| Compound | Symmetry | Case | Theory | Result | measured |
|---|---|---|---|---|---|
| intermetallic Y3ZrRh4 | P4/mmm | -2% (001) biaxial strain | r²SCAN | lattice constant a 3.283 Å; lattice constant c 14.14 Å; density 8.385 g/cm³; mean distance to the nearest neighbour 2.868 Å; shortest distance from Y to its first shell of neighbours 2.909 Å; longest distance from Y to its first shell of neighbours 3.564 Å | - |
| barium aluminum indium oxide BaAl2In2O7 | P6_3/m | pressurized to 4.5 GPa | HSE06 | lattice constant a 5.243 Å; lattice constant c 13.63 Å; density 5.454 g/cm³; mean distance to the nearest neighbour 1.899 Å; mean distance from the In site to its 6 nearest neighbours 2.155 Å | - |
| intermetallic ZrMn2Zn3 | P4/mmm | - | r²SCAN | lattice constant a 3.119 Å; lattice constant c 9.640 Å; density 7.035 g/cm³; mean distance to the nearest neighbour 2.691 Å; shortest distance from Zn to its first shell of neighbours 2.648 Å; longest distance from Zn to its first shell of neighbours 3.119 Å | - |
| lutetium bromide LuBr3 | P6_3/m | - | r2SCAN+D3(BJ) | lattice constant a 8.959 Å; lattice constant c 3.701 Å; density 5.353 g/cm³; mean distance to the nearest neighbour 2.779 Å | LuBr3 (R-3): density = 5.17 g/cm³ (given as specific gravity) |
| intermetallic Nb2TaV2Al | C2/m | - | r²SCAN | lattice constant a 8.853 Å; lattice constant b 4.945 Å; lattice constant c 5.392 Å; density 8.483 g/cm³; mean distance to the nearest neighbour 2.663 Å; β of the conventional cell 124.7 ° | - |
| bismuth iron oxide BiFeO3 | P4mm | +2.4% uniaxial strain parallel to [110] | r2SCAN+rVV10 | lattice constant a 3.755 Å; lattice constant c 4.620 Å; density 7.978 g/cm³; mean distance to the nearest neighbour 1.988 Å; shortest distance from Fe to its first shell of neighbours 1.832 Å; longest distance from Fe to its first shell of neighbours 1.980 Å | unstrained BiFeO3 (R3c): density = 8.38 g/cm³ (bulk) |
| manganese selenide MnSe | P-3m1 | -2% (0001) biaxial strain | r2SCAN+rVV10 | lattice constant a 4.131 Å; lattice constant c 6.443 Å; density 4.670 g/cm³; mean distance to the nearest neighbour 2.511 Å; shortest distance from Mn to its first shell of neighbours 2.511 Å; longest distance from Mn to its first shell of neighbours 2.959 Å | MnSe (P-3m1): a = 4.3 Å (film, 1 layer, low-temperature STM); unstrained MnSe (Fm-3m): density = 5.59 g/cm³ |
| tetragonal PbCsBr3 | - | -1.2% (001) biaxial strain | HSE06 | lattice constant a 8.173 Å; lattice constant c 6.072 Å; density 4.747 g/cm³; mean distance to the nearest neighbour 3.142 Å; shortest distance from Br to its first shell of neighbours 2.987 Å; longest distance from Br to its first shell of neighbours 3.036 Å | unstrained PbCsBr3 (orthorhombic, Pnma): density = 4.86 g/cm³ |